With SevenNet-l3i5 (machine-learned potential), we obtain for S<sub>O</sub> (site 4 of 4) in monoclinic ZrHfO<sub>4</sub> (Pc, no. 7) (1/16 substitution) a substitution energy of 4.7 eV. With PET-MAD-S 1.6 (machine-learned potential), we obtain for GaVC₂ (No. 186) an atomic volume of 12 Å^3/atom. Calculations on a nanosheet of alpha-GeS (number of layers: 1) with rev-vdW-DF2 yield a nearest-neighbor distance averaged over all atoms of 2.416 angstrom, a thickness between the outermost atoms of 2.595 angstrom, a lattice parameter a of 3.670 angstrom and a b-axis lattice constant of 4.333 angstrom. Calculations on a nanosheet of GaIn<sub>3</sub>Se<sub>3</sub>Te with r²SCAN (remark: doubtful) yield a VBM depth below vacuum of 5.9 eV. Calculations on Ge3Sn (C2/m) with GGA-PBEsol yield a lattice parameter a of 15.46 angstrom, a b-axis lattice constant of 4.157 angstrom and a unit-cell edge length c of 7.207 angstrom. Calculations on neutral Si<sub>Ti</sub> in orthorhombic NiCoTi<sub>2</sub>Si<sub>8</sub> (Cmmm, no. 65) (24-site supercell, all Δμ = 0 relative to the elemental phases) with PET-MAD-S 1.6 (machine-learned potential) yield a ΔE<sub>f</sub> of 3.6 eV. Calculations on a (110) slab of tetragonal Ru<sub>2</sub>CrZr (P4/mmm, no. 123) (4.5 Å thick layer) with RPBE yield a net magnetic moment μ of 0.5 Bohr magnetons per atom. With GGA-PBE, we obtain for orthorhombic ScGe (Cmcm, no. 63) a lattice parameter a of 4.021 angstrom, a b-axis lattice constant of 10.13 angstrom, a unit-cell edge length c of 3.787 angstrom, a ρ<sub>calc</sub> of 5.064 g/cm3, a nearest-neighbor distance averaged over all atoms of 2.702 angstrom and a shortest nearest-neighbor distance of 2.636 angstrom. Experimentally, it has a = 4.007, b = 10.06, c = 3.762 Å (powder, diffraction, on the paper's own axes).